revPBE0+SOC gives HfMgF6 [R-3] a theoretical minimum direct band gap of 10.63 eV, a G_Hill of 36.94 GPa, a VRH Young's modulus of 94.43 GPa, a C11 of 117.4 GPa, a C12 of 37.69 GPa and a C13 of 56.75 GPa. DD-r²SCANH gives FrBrCl [C2/m] (at 2 GPa) a theoretical minimum direct band gap of 4.213 eV. PBE0-1/3 gives 10H-silicon carbide [P3m1] (-1% uniaxial strain along [0001]) a theoretical minimum direct band gap of 5.517 eV. When unstrained SiC (3C, F-43m) is measured, the smallest direct gap is 6.0 eV (298 K). DFT (r2SCAN) gives B1 lead sulfide (+0.5% uniaxial strain along [110]) a theoretical minimum direct band gap of 0.692 eV. When unstrained PbS (rocksalt, Fm-3m) is measured, the smallest direct gap is 0.41 eV (300 K, direct). HSE12s predicts that KAg2AlF6 [Fm-3m] has a theoretical minimum direct band gap of 5.496 eV. r²SCAN50 predicts that Ga2S2Te [I41md] has a theoretical minimum direct band gap of 5.607 eV. evGW@r²SCAN predicts that Cd3Se2Te [Pmm2] has a theoretical minimum direct band gap of 1.432 eV. hybrid DFT (HSE06) gives SnAu2BaS2Se2 [C2] a theoretical minimum direct band gap of 2.058 eV. hybrid DFT (HSE06) predicts that PbSbO2F [P2_1/m] has a theoretical minimum direct band gap of 3.704 eV. r²SCAN+rVV10 gives SnZnCdSe4 [I-4] a theoretical minimum direct band gap of 1.316 eV. r²SCAN+rVV10 predicts that h-boron nitride [P6_3/mmc] (+4.5% shear strain between [0001] and [1-100]) has a theoretical minimum direct band gap of 5.041 eV. As measured, BN (hexagonal (layered), P63/mmc) has a smallest direct gap of 6.42 eV (film, 300 K, photocurrent excitation spectroscopy). hybrid DFT (HSE06) predicts that In5NP4 [Imm2] has a theoretical minimum direct band gap of 0.387 eV. hybrid DFT (HSE06) predicts that Be2Si2PBi3 [C2] has a theoretical minimum direct band gap of 0.890 eV and a direction-averaged hole mass mh (harmonic mean) of 0.160 m0. DD-r²SCANH gives BaHfP2O8 [C2/m] a theoretical minimum direct band gap of 9.023 eV. hybrid DFT (HSE06) predicts that InSbO4 [C2/m] has a theoretical minimum direct band gap of 2.968 eV. DFT (r2SCAN) gives InNaSe2 [P-3m1] (-1% biaxial strain in the (0001) plane) a theoretical minimum direct band gap of 1.818 eV.